Mn6GaAlC2 (manganese gallium aluminum carbide) (space group P4/mmm) by DFT (r2SCAN) → average volume per atom 12.5 Å³ per atom
KNaAs2Te2O12 (space group P312) by r2SCAN+rVV10 → average volume per atom 13.2 Å³ per atom
CuZn2AlSe4 (copper zinc aluminum selenide) (space group I-4) by DFT (r2SCAN) → average volume per atom 22.2 Å³ per atom
SmRu2Ge2 (samarium ruthenium germanide) (space group I4/mmm) by DFT (PBE) → volumetric mass density 9.03 g/cm³, ΔE vs. competing phases -85 meV/atom, density of states at the Fermi level 0.52 per eV per atom
LiN3 (lithium nitride) (space group C2/m) by DFT (r2SCAN) → E_f -0.17 eV atom⁻¹; vs measured: formation enthalpy 10.79 kJ/mol (thermochemical measurement)
WTc2C3 (tungsten technetium carbide) (space group P-62m) by DFT (r2SCAN) → E_f -0.03 eV atom⁻¹
LuNiP (space group Pnma) by DFT (r2SCAN) → elastic shear modulus 81 GPa, modulus of elasticity in tension 206 GPa
CaMn3V4O12 (calcium manganese vanadium oxide) (space group C2/m) by r2SCAN+U → largest atom-resolved magnetic moment 3.78 μ_B, magnetization 1.09 T, magnitude of the spin polarisation P at the Fermi energy 100 %, lowest energy among non-FM spin configurations, referenced to FM 17 meV per magnetic atom
MnSiTe2 (space group Pmn21) by r2SCAN+rVV10 → largest atom-resolved magnetic moment 4.10 μ_B, magnetization 0.00 T, magnitude of the spin polarisation P at the Fermi energy 0.0 %, lowest energy among non-FM spin configurations, referenced to FM -420 meV per magnetic atom
LiCaSb (space group Pnma) by DFT (r2SCAN) → net magnetic moment μ 0.00 Bohr magnetons per atom
K2NiFeCl6 (space group P21/c) by r2SCAN+U+rVV10 → volumetric mass density 2.98 g/cm³, ΔE vs. competing phases 27 meV/atom
Li7SiSb (space group P3m1) by r2SCANh → volumetric mass density 2.27 g/cm³, ΔE vs. competing phases 18 meV/atom
Ge4Te3Se (space group R3m) by r2SCAN+rVV10 → net magnetic moment μ 0.00 Bohr magnetons per atom
Sc-Mg-Rh-Pb compound ScMgRhPb (space group F-43m) by DFT (r2SCAN) → average volume per atom 18.5 Å³ per atom
RbLaO4 (space group I4/mcm), NM calculation by hybrid DFT (HSE06) → E_f -1.71 eV atom⁻¹
BaCoN (barium cobalt nitride) (space group Pnma) by DFT (r2SCAN) → E_f -0.53 eV atom⁻¹
KTcP (space group P4/nmm) by r2SCAN+rVV10 (remark: the magnetic order is undecided) → net magnetic moment μ 0.00 Bohr magnetons per atom
L12 Al3Ti (space group Pm-3m) by DFT (r2SCAN) → volumetric mass density 3.45 g/cm³, ΔE vs. competing phases 33 meV/atom, cohesion energy 4.27 eV atom⁻¹, density of states at the Fermi level 0.55 per eV per atom; vs measured: Al3Ti (I4/mmm): density 3.4 g/cm³
SrYAgSe3 (strontium yttrium silver selenide) (space group Cmcm) by HSEsol → average volume per atom 24.8 Å³ per atom
CrB-type SrGe, (0 1 0) surface plane by DFT (PBE) → WF 2.01 eV
Cs2NaYI6 (cesium sodium yttrium iodide) (space group Fm-3m) by an optimally tuned hybrid (PBE-based, with a spin-orbit correction) → calculated difference between the minimum direct gap and the fundamental gap with the optimally tuned hybrid functional 0.00 eV
NaMnO2 (space group Pmmn) by DFT (r2SCAN) → average volume per atom 10.7 Å³ per atom; vs measured: volume 10.84 Å³/atom (diffraction)
zircon-type CeSiO4 by DFT (r2SCAN) → calculated E_gap 1.85 eV
Li3Be2Ga2F13 (space group P3) by PET-MAD, harmonic (on a structure that the potential relaxed and DFT didn't) → MLIP-predicted lowest ω_opt(Γ) (< 0 if imaginary) 46 cm^-1, ω_max(Γ) (MLIP, no LO-TO splitting) 979 cm^-1, phonon ω_min over cell-doubling q (ML potential, < 0 if imaginary) -80 cm^-1, imaginary soft-mode frequency from an ML potential (most negative value, 0 if none) -80 cm^-1, highest phonon frequency from a machine-learned interatomic potential 1007 cm^-1
Cs2Co2O5 (cesium cobalt oxide) (space group Cmce) by r2SCAN+rVV10 → average volume per atom 19.4 Å³ per atom
Mg2H13B3 (space group R32) by DFT (r2SCAN) → calculated volume deformation potential of the minimum direct band gap 1.38 eV
Li2ZrAs2 (lithium zirconium arsenide) (space group P-3m1) by DFT (r2SCAN) → volumetric mass density 4.54 g/cm³, density of states at the Fermi level 0.06 per eV per atom
Ti-Co-Au compound Ti2CoAu2 (space group I4/mmm) by DFT (r2SCAN) → volumetric mass density 11.65 g/cm³, ΔE vs. competing phases 35 meV/atom, cohesion energy 4.61 eV atom⁻¹, density of states at the Fermi level 0.35 per eV per atom
CuBr-IV (space group P4/nmm) by r2SCAN+D4 → volumetric mass density 5.51 g/cm³, ΔE vs. competing phases 55 meV/atom; vs measured: CuBr (γ, F-43m): density 5.132 g/cm³ (289 K, pycnometry)
KLaF4 (space group Pnma) by r2SCAN0 → average volume per atom 15.6 Å³ per atom
KNiF4 (potassium nickel fluoride) (space group Cmcm), transition: Néel by r2SCAN+U fit to orders, mean field → mean-field Néel temperature T_N from energy mapping 276 K
K2MgC2O6 (space group P-3m1) by r2SCAN+rVV10 → average volume per atom 12.8 Å³ per atom